Computed values

Compound & Symmetry & Case & experiment & Functional & Computed band gap [eV] \\
\hline
monoclinic Pb$_{2}$Cd$_{2}$SSe$_{3}$ & Pm & - & - & PBE+SOC & 0.44 \\
tetragonal ScNbO$_{4}$ & P-4m2 & - & ScNbO4 (monoclinic wolframite-type, P2/c): band gap = 4.8 eV (powder, UV-vis diffuse reflectance) & GW (G0W0 from LDA) & 3.12 \\
LiBiZr2Se6 & Pmm2 & - & - & r2SCAN & 0.60 \\
wurtzite MgO & - & - & MgO (rock-salt, Fm-3m): band gap = 7.8 eV (approximate) & HSE06@PBE & 5.07 \\
NaCl-type CaSe & - & - & band gap = 3.85 eV (NaCl type, single crystal, 2 K, indirect, X conduction band to Gamma valence band) & r2SCAN & 2.46 \\
MoSeTe & - & sheet, +2% biaxial strain in its plane & - & r2SCAN & 1.28 \\
Hf2ZrTiO8 & Pmm2 & at 3 GPa & - & rSCAN & 3.09 \\
hexagonal VNbSe$_{4}$ & P-6m2 & +0.8% biaxial strain parallel to (0001) & - & vdW-DF-cx & 0.00 \\